Computed values

LiBiWO6 (Imma, No. 74) was studied in DFT-PBEsol, where its calculated bandgap equals 1.43 eV. anatase hafnium oxide (I4_1/amd, No. 141) was studied in DFT (LDA) (remark: doubtful: it includes the strain energy of another functional's geometry), where its E − E_fluorite equals 16.00 meV/atom. ordered ZnTe0.25Se0.75 (P-43m, No. 215) was studied in DFT-PBEsol, where its electron band mass equals 0.09 m0. NbSSe (P-6m2, No. 187) (+1.5% uniaxial strain parallel to [1-100]) was studied in PBE+D3(BJ), where its lattice constant a equals 3.392 angstrom, its unit cell dimension c equals 12.17 angstrom, its crystal density equals 5.640 g cm⁻³, its ⟨d_NN⟩ equals 2.529 angstrom, its shortest S nearest-neighbour distance equals 2.477 angstrom and its first-shell S bond distance (max.) equals 2.488 angstrom. Within rigid-ion Morse (force field), Ba3SrSn4O12 (Pmm2) (+2.4% uniaxial strain along [100], other dimensions held) (remark: doubtful) is found to have an energy difference ΔE with respect to the unstrained lattice of 6.626 meV/atom and a uniaxial stress (tension positive) of 6.204 GPa. Within PET-OMat-S (machine-learned potential), CuAu-ordered In0.5Ga0.5P (P-4m2, No. 115) is found to have a lowest Γ-point phonon frequency excluding acoustic modes (imaginary reported as negative) of 76.68 cm-1. Sc2LuAlO6 (R3, No. 146) was studied in DFT-HSE06, where its calculated bandgap equals 6.28 eV. Rb3Sb2Cl9 (P321) was studied in DFT-PBEsol, where its formation enthalpy equals -1.43 eV per atom. Within DFT (LDA), wurtzite aluminum nitride (+3.6% uniaxial strain parallel to [11-20]) is found to have an ε_∞ (isotropic average) of 4.553 and a zero-frequency electronic refractive index (directional average) of 2.134. As measured, unstrained AlN (P63mc) has an electronic permittivity of 4.6. As measured, unstrained AlN (wurtzite, P63mc) has a refractive index of 2.2 (300 K). Within PBE0@PBE, hexagonal perovskite cesium magnesium chloride (+1% equibiaxial strain in (0001), other strain components zero) is found to have a calculated lowest direct bandgap of 7.142 eV. Experiment gives unstrained CsMgCl3 (P63/mmc) a band gap of 8.5 eV. Within PET-OMAD-S (machine-learned potential), TaVN2 (P-6m2, No. 187) is found to have an atomic volume of 9.6 Å³/atom. B2 AlRh was studied in SevenNet-l3i5 (machine-learned potential), where its atomic volume equals 13.6 Å³/atom. Within DFT-PBEsol, Hf3Co4Ni2Si6 (Fmmm, No. 69) is found to have a crystal density of 8.976 g cm⁻³, a ⟨d_NN⟩ of 2.345 angstrom, a lattice constant a of 5.227 angstrom, a cell parameter along the b axis of 9.581 angstrom and a unit cell dimension c of 15.62 angstrom. TaZr3N4 (R-3m, No. 166) was studied in PET-OMat-S (machine-learned potential), where its G_H equals 120.9 GPa, its Hill-averaged Young's modulus equals 313.8 GPa, its C11 equals 409.4 GPa, its C12 equals 166.7 GPa, its C13 equals 199.9 GPa and its C33 equals 372.4 GPa. K2W3O9 (P-3m1) (-1% uniaxial strain along [11-20]) was studied in MACE-MPA-0 (machine-learned potential), where its atomic volume equals 13.4 Å³/atom. CoNiSi2Bi2 (R3m) was studied in MACE-MPA-0 (machine-learned potential) (remark: without LO-TO splitting), where its top zone-centre optical mode equals 254 cm-1. VO2 (I41/amd) was studied in DFT-PBE, where its formation enthalpy equals -2.34 eV per atom. When VO2 (P21/c) is measured, the formation enthalpy is -715.5 kJ/mol (298 K). Within TPSS, sodium manganese dioxide (NaMnO2) (P-1, No. 2) is found to have a magnetic moment of 0.00 Bohr magnetons per atom. Within rev-vdW-DF2, HfPtSi (F-43m, No. 216) (+3% axial strain along [001] at fixed cross-section) is found to have an energy difference ΔE with respect to the unstrained lattice of 11.42 meV/atom and a uniaxial stress (tension positive) of 6.390 GPa. Within MACE-MPA-0 (machine-learned potential), ordered MgGe0.5Si0.5O3 (R3, No. 146) is found to have a lowest Γ-point phonon frequency excluding acoustic modes (imaginary reported as negative) of 228.0 cm-1. ordered Hg0.5Zn0.5S (Cm, No. 8) was studied in PBE0@PBE, where its calculated bandgap equals 2.13 eV. corundum-type titanium(III) oxide (R-3c, No. 167) ((0001) in-plane biaxial strain of +1%) was studied in DFT-PBEsol, where its lattice constant a equals 5.095 angstrom, its unit cell dimension c equals 13.74 angstrom, its crystal density equals 4.635 g cm⁻³, its ⟨d_NN⟩ equals 2.008 angstrom, its shortest O nearest-neighbour distance equals 2.008 angstrom and its first-shell O bond distance (max.) equals 2.063 angstrom. Measurements on unstrained Ti2O3 (D5_1, R-3c) find a = 5.139, c = 13.659 Å. Measurements on unstrained Ti2O3 (corundum type, R-3c) find a density of 4486 kg/m³. Within AM05, Nb2CSi (Pmmn) (at 3 GPa) is found to have a calculated bandgap of 0.00 eV. Within PET-MAD-S 1.6 (machine-learned potential), Pb2MgSn2Te5 (P4mm, No. 99) is found to have a formation enthalpy of -0.27 eV per atom.